We ran r²SCAN on BaLaAuS3 (Cmcm) and found that its net magnetic moment is 0.0 μB per atom.
When Zr3InN (Cmcm) is calculated with r²SCAN, the density is 7.21 g/cm³, the energy above competing phases is -52 meV/atom, the cohesive energy is 5.90 eV/atom and the states at Fermi level is 0.48 per eV per atom.
We ran r²SCAN on a (110)-oriented surface of Ba3Bi2O6 (I4/mmm) (remark: perhaps lowered by a distortion) and found that its surface energy is 0.4 J/m².
When Eu2Y (P6_3/mmc) is calculated with r2SCAN+rVV10, the formation energy is 0.0 eV per atom.
We ran HSE06 on Mg2Ga2Te2S3 (P-3m1) and found that its computed band gap is 2.0 eV.
We ran r²SCAN on TiIrGe (Pnma) and found that its computed band gap is 0.0 eV. When it is measured, the band gap is 0 eV (a metal, no gap).
We ran r2SCAN+U on the (130) surface of TiV2O4 (Fd-3m) (on: cation) and found that its adsorption energy of NH3 on a metal or metalloid ion is -1.44 eV.
We ran r²SCAN on a (10-11)-oriented surface of NbAl2 (P6_3/mmc) and found that its surface energy is 1.6 J/m².
When LiAg7Zn16Al8O32 (I-42m) is calculated with r2SCANh, the volume is 12 Å³ per atom.
When lanthanum magnesium titanate (La2MgTiO6) (P2_1/c) is calculated with a fit to the RPA's screening (on r2SCAN's bands), the inverse range of the screening is 1.45 Å⁻¹.
We ran PBEsol on NiPdSi2 (Pmc2_1) and found that its formation energy is -0.6 eV per atom.
When Ni_i in lutetium hafnate (Lu2Hf2O7) (C2/m) is calculated with r2SCAN, against HSE06's band edges, the defect's donor level, below the conduction-band bottom is 2.15 eV, the defect's acceptor level, above the valence-band top is 5.04 eV and the defect's deepest level, from the nearer band edge is 2.74 eV.
We ran r2SCAN+rVV10 on Ta5Se2 (I4/mmm) and found that its volume is 19 Å³ per atom.
When DyYFe4 (F-43m) is calculated with r²SCAN (remark: 4f moments left out), the largest atomic moment is 2.56 μB, the magnetisation is 0.89 T, the size of the spin polarisation at Fermi level is 75 % and the lead of parallel spins over the best other order is 77 meV per magnetic atom.
We ran r²SCAN on Tl2Zr3Te6 (C2/m) and found that its density is 6.62 g/cm³, its energy above competing phases is 15 meV/atom, its cohesive energy is 4.05 eV/atom and its states at Fermi level is 0.47 per eV per atom.
We ran HSE06 on copper zinc silicon selenide (Cu2ZnSiSe4) (Pmn2_1) and found that its computed band gap is 1.7 eV. Experiment gives it a band gap of 2.2 eV (wurtz-stannite, indirect, E parallel to c, extrapolated to 0 K).
We ran r²SCAN on Ti3BiTe (P4/nmm) and found that its bulk modulus is 37 GPa.
When FeAg (P4/mmm) is calculated with r²SCAN, the shear modulus is 48 GPa and the Young's modulus is 128 GPa.
When a (001)-oriented surface of Zr4Co (I4/mmm) is calculated with r²SCAN, the adsorption energy of F by r2SCAN is -2.635 eV.
We ran r2SCAN+rVV10 on In2(N2H6)F8·2H2O (P-1) and found that its volume is 9 Å³ per atom. In experiments on it, the volume is 9.39 Å³/atom (diffraction).
We ran PBEsol on Nb2CS MAX phase (P63/mmc) and found that its formation energy is -0.9 eV per atom.
We ran G0W0 from r2SCAN (with r2SCAN's spin-orbit coupling added) on spinel Y2MgTe4 and found that its computed least direct gap by G0W0 with spin-orbit coupling is 1.67 eV and its computed excess of the least direct gap over the band gap by G0W0 with spin-orbit coupling is 0.00 eV.
When Lu6WO12 (R-3) is calculated with r²SCAN, the volume is 13 Å³ per atom.
When CaMg2Bi2 (P-3m1) is calculated with r²SCAN (remark: no self-trapped carrier was found), the hole self-trapping energy is 0.00 eV.